First-principles data

| Compound | Symmetry | System | Functional | Remark | Result | experiment |
|---|---|---|---|---|---|---|
| SnSiO4 | C2/c, monoclinic | - | GGA-PBEsol | - | ρ 3.242 g cm⁻³; mean nearest-neighbour distance 1.719 Å; lattice constant a 5.246 Å; lattice constant b 16.53 Å; c-axis lattice parameter 5.392 Å; angle β between the conventional lattice vectors a and c 112.5 degrees | - |
| Os2P2NF | Pc, monoclinic | - | LDA | - | ρ 10.40 g cm⁻³; mean nearest-neighbour distance 1.990 Å; lattice constant a 5.331 Å; lattice constant b 5.464 Å; c-axis lattice parameter 5.479 Å; angle β between the conventional lattice vectors a and c 108.0 degrees | - |
| YIn2N3 | Immm, orthorhombic | - | GGA-PBEsol | - | ρ 7.579 g cm⁻³; mean nearest-neighbour distance 2.324 Å; lattice constant a 3.347 Å; lattice constant b 4.798 Å; c-axis lattice parameter 9.838 Å; average distance from the In site to its 6 nearest neighbors 2.352 Å | - |
| Ni6Si2Ge | P-6, hexagonal | - | GGA-PBEsol | - | ρ 8.055 g cm⁻³; mean nearest-neighbour distance 2.321 Å; lattice constant a 6.348 Å; c-axis lattice parameter 2.841 Å; Ni-site bond distance averaged over the first neighbor shell 2.457 Å | - |
| ZrTa2N3 | I4/mmm, tetragonal | - | GGA-PBE | - | ρ 12.26 g cm⁻³; mean nearest-neighbour distance 2.204 Å; lattice constant a 3.163 Å; c-axis lattice parameter 13.40 Å; average distance from the Ta site to its 6 nearest neighbors 2.231 Å | - |
| CO2 | P3121 | - | GGA-PBEsol | - | ρ 3.397 g cm⁻³; mean nearest-neighbour distance 1.394 Å; lattice constant a 4.028 Å; c-axis lattice parameter 4.593 Å; average distance from the C site to its 4 nearest neighbors 1.396 Å | CO2 (solid, Pa-3): density 1.627 g/cm³ (143 K) |
| L12 Pt3Zn | - | - | GGA-PBEsol | - | ρ 18.61 g cm⁻³; mean nearest-neighbour distance 2.738 Å; lattice constant a 3.872 Å; average distance from the Zn site to its 12 nearest neighbors 2.738 Å | a = 3.893 Å (AuCu3 I type (L1_2)) |
| K2NiF4-type calcium orthogermanate | I4/mmm, tetragonal | - | GGA-PBEsol | - | ρ 4.428 g cm⁻³; mean nearest-neighbour distance 1.979 Å; lattice constant a 3.738 Å; c-axis lattice parameter 11.64 Å; minimum Ca–neighbor distance d_min 2.233 Å | density 4.42 g/cm³ (K2NiF4 type, 298 K, X-ray density, X-ray powder diffraction), a = 3.7, c = 11.88 Å (K2NiF4 type, 298 K, X-ray powder diffraction) |
| cuprite cuprous oxide | - | [110] axis strained uniaxially by +3% | GGA-PBEsol | - | ρ 6.202 g cm⁻³; mean nearest-neighbour distance 1.840 Å; minimum first-shell coordination distance d_min of Cu 1.839 Å; first-shell Cu bond distance (max.) 1.842 Å; mean ε_trans -1.507 % | unstrained Cu2O (cubic, Pn-3m): density 6 g/cm³ (298 K) |
| SrMg2N2 | P-3m1 | - | GGA-PBE | - | ρ 3.717 g cm⁻³; mean nearest-neighbour distance 2.294 Å; lattice constant a 3.639 Å; c-axis lattice parameter 6.397 Å; average distance from the N site to its 4 nearest neighbors 2.194 Å | a = 3.622, c = 6.359 Å |
| FeNiC2O6 | R-3 | - | GGA-PBE | not the ground state | ρ 4.071 g cm⁻³; mean nearest-neighbour distance 1.464 Å; lattice constant a 4.681 Å; c-axis lattice parameter 15.12 Å; average distance from the Fe site to its 6 nearest neighbors 2.141 Å | - |
| Ba2ZrTiO6 | Fm-3m | -1.6% biaxial strain in the (110) plane | GGA-PBEsol | - | ρ 6.399 g cm⁻³; mean nearest-neighbour distance 2.146 Å; minimum first-shell coordination distance d_min of O 1.942 Å; first-shell O bond distance (max.) 2.089 Å; (110) out-of-plane strain 1.084 % | - |
| yttrium monochloride | R-3m, rhombohedral | - | PBE+D3(BJ) | - | ρ 3.776 g cm⁻³; mean nearest-neighbour distance 2.760 Å; lattice constant a 3.682 Å; c-axis lattice parameter 27.95 Å; average distance from the Y site to its 3 nearest neighbors 2.760 Å | - |
| Zn6InBi | R-3m, rhombohedral | - | GGA-PBE | - | ρ 7.444 g cm⁻³; mean nearest-neighbour distance 2.687 Å; lattice constant a 4.275 Å; c-axis lattice parameter 30.28 Å; average distance from the In site to its 14 nearest neighbors 3.216 Å | - |
| AuInAs2 | P4/mmm | - | GGA-PBEsol | - | ρ 9.450 g cm⁻³; mean nearest-neighbour distance 2.685 Å; lattice constant a 3.850 Å; c-axis lattice parameter 5.472 Å; average distance from the Au site to its 14 nearest neighbors 3.245 Å | - |
| GdAg3Si2 | P6/mmm, hexagonal | - | GGA-PBEsol | - | ρ 8.136 g cm⁻³; mean nearest-neighbour distance 2.699 Å; lattice constant a 5.574 Å; c-axis lattice parameter 4.073 Å; average distance from the Gd site to its 18 nearest neighbors 3.374 Å | - |